Simulation summary

When RbKAsP2 (#69) is calculated with r²SCAN+rVV10 with independent particles and HSE06's gap, where absorption reaches 1 per μm (remark: by direct transitions alone, 0.28 eV above the indirect gap), the E(α = 1 μm⁻¹) is 1.35 eV.
We ran DFT-PBEsol on Rh3BeH (#123) and found that its atomic volume is 10.1 Å3/atom.
We ran DFT-HSE06 on fergusonite LaNbO4 (C2/c) and found that its calculated smallest direct band-gap energy E_g,dir is 5.43 eV. In the lab, LaNbO4 (C2/c) shows a band gap of 4.35 eV (monoclinic fergusonite, powder, UV-vis diffuse reflectance).
When LiCaLaCl6 (#143) is calculated with r²SCAN+rVV10, the heat of formation is -2.65 eV per atom.
When Y2Rh3Si (#166) is calculated with DFT-r2SCAN, the volumetric mass density is 8.28 g/cm³, the ΔE vs. competing phases is 23 meV per atom, the E_coh is 5.87 eV per atom and the total DOS at the Fermi energy is 0.49 per eV per atom.
We ran Boltzmann equation in r²SCAN on LiCdScF6 (#163) (temperature: 300) and found that its average lattice thermal conductivity at room temperature from the Boltzmann transport equation with r2SCAN is 2.39 W/m-K.
When PO2 (#43) is calculated with DFT-HSE06, the atomic volume is 16.1 Å3/atom.
We ran r²SCAN, of the electrons alone, at long wavelengths on pyrochlore thallium niobate and found that its optical index n is 2.650 and its linear birefringence is 0.000.
We ran DFT-HSE06 on BiH3F6 (R3) and found that its calculated energy band gap is 7.53 eV.
When BaSn (#63) is calculated with isotropic Eliashberg theory in PBEsol, the superconducting critical temperature T_c from the isotropic Eliashberg equations is 0.0 K.
When Ca2LuBiO6 (#148) is calculated with r²SCAN, of the electrons alone, the linear birefringence is 0.014 and the optical index n is 2.071.
We ran DFT-r2SCAN on KNaB2O4 (#148) and found that its volumetric mass density is 2.45 g/cm³, its ΔE vs. competing phases is 21 meV per atom and its E_coh is 5.62 eV per atom.
When cubic pyrochlore cadmium pyroniobate is calculated with DFT-r2SCAN, the calculated energy band gap is 2.57 eV.
When Sc3MgO (#221) is calculated with phonons alone in PBEsol, at 300 K, the electron MFP at room temperature is 9.3 nm.
When matlockite-type CaIF is calculated with r²SCAN+rVV10, the heat of formation is -3.09 eV per atom.
When Cu3Si4P7 (#44) is calculated with DFT-r2SCAN, the atomic volume is 17.7 Å3/atom.
When BaPd2Cd2 (#139) is calculated with DFT-r2SCAN, the width of the spectral range with hyperbolic behavior is 0.00 eV, the CIELAB chroma C*_ab is 4, the L* colour parameter is 79, the a* (+ red, − green) is -3, the b* (yellowness/blueness) is 3 and the minimum ħω_p over polarizations is 3.48 eV.
We ran DD-r²SCANH with spin-orbit coupling on K2NiSe2 (#71) and found that its DD-r²SCANH direct–fundamental gap difference E_g,dir − E_g is 0.57 eV.
When PbCdGeS4 (#82) is calculated with r²SCAN+rVV10 (remark: without LO-TO splitting), the top zone-centre optical mode is 390 cm⁻¹.
We ran DFT-r2SCAN on Rb2Ni3S4 (#69) and found that its volumetric mass density is 3.92 g/cm³, its ΔE vs. competing phases is -88 meV per atom and its E_coh is 3.91 eV per atom.
We ran DFT-PBE on Rb2KNaTe4 (P-6m2) and found that its volumetric mass density is 3.46 g/cm³, its ΔE vs. competing phases is 49 meV per atom and its E_coh is 2.43 eV per atom.
When laitakarite (Bi4Se3) is calculated with r²SCAN+rVV10, the volumetric mass density is 8.30 g/cm³, the ΔE vs. competing phases is 5 meV per atom, the E_coh is 2.92 eV per atom and the total DOS at the Fermi energy is 0.04 per eV per atom.
We ran DFT-r2SCAN on CoBe2 (#63) (no spin) and found that its calculated energy band gap is 0.00 eV.
When La3ThPt3 (#167) is calculated with DFT-r2SCAN, the magnetic moment per atom is 0.00 μ_B/atom.